Computed values

Crystal & Space group & Case & expt. & Functional & Remark & Enthalpy of formation [eV/atom] \\
\hline
dicopper tin trisulfide & Cm & Cm configuration & Cu2SnS3 (Cc): formation enthalpy -263.8 kJ/mol, or -0.4557 eV/atom (powder, measured enthalpy of 2CuS + SnS reaction) & PBEsol+D3(BJ) & doubtful: it includes the strain energy of another functional's geometry & -0.36 \\
IrAu & Pm$\bar{3}$m & - & - & LDA & - & 0.60 \\
PbMg5SeTe5 & P3m1 & - & - & MACE-MPA-0 (machine-learned potential) & - & -0.83 \\
CdBe4SSe4 & Imm2 & - & - & PBEsol & - & -0.76 \\
SnTiN$_2$ & Ima2 & - & - & PET-OMAD-S (machine-learned potential) & - & -0.78 \\
AuSbS2 & R-3m & - & - & PBE & - & 0.02 \\
SnPb4C3Ge2 & P3m1 & - & - & PBEsol & - & 1.02 \\
VTi$_3$Si$_2$Ge$_2$ & Pm & - & - & PBE & - & -0.56 \\
Mg$_3$O$_2$Se & P$\bar{3}$m1 & - & - & WC & - & -2.02 \\
GeSi11 & R3 & - & - & r2SCAN & - & 0.02 \\
BaNi2PbSi & I4mm & - & - & PBE & - & -0.31 \\
NbPt$_2$Ta$_3$ & Pmc2$_1$ & - & - & PET-OMat-S (machine-learned potential) & - & -0.33 \\
TaRuCN & P3m1 & - & - & r2SCAN & - & -0.21 \\
SiSn & F-43m & - & - & r2SCAN & - & 0.15 \\
MoNi$_2$ & I4/mmm & - & - & PBE & - & -0.01 \\
LaNi$_2$Ge$_2$ & I4/mmm & - & - & r2SCAN & - & -0.72 \\
CoNi2RhAl4 & Fmm2 & - & - & PBEsol & - & -0.74 \\
Co$_4$GeSi & P$\bar{6}$m2 & - & - & LDA & doubtful: it includes the strain energy of another functional's geometry & -0.33 \\
FeCoSi$_4$ & Imma & - & - & revPBE & doubtful: it includes the strain energy of another functional's geometry & -0.33 \\
LiPbTiH$_6$ & P4/nmm & - & - & PBE & - & 0.15 \\
cubic barium zirconium oxide & - & - & formation enthalpy -1779.5 kJ/mol (298 K) & PBEsol & - & -3.42 \\
AgZn$_3$SbO$_6$ & R$\bar{3}$c & - & - & PBEsol & - & -1.09 \\
Cr$_3$GaP & Pm$\bar{3}$m & - & - & LDA & - & 0.48 \\
ZnPbS$_2$ & Pmmn & - & - & vdW-DF-cx & doubtful: it includes the strain energy of another functional's geometry & -0.58 \\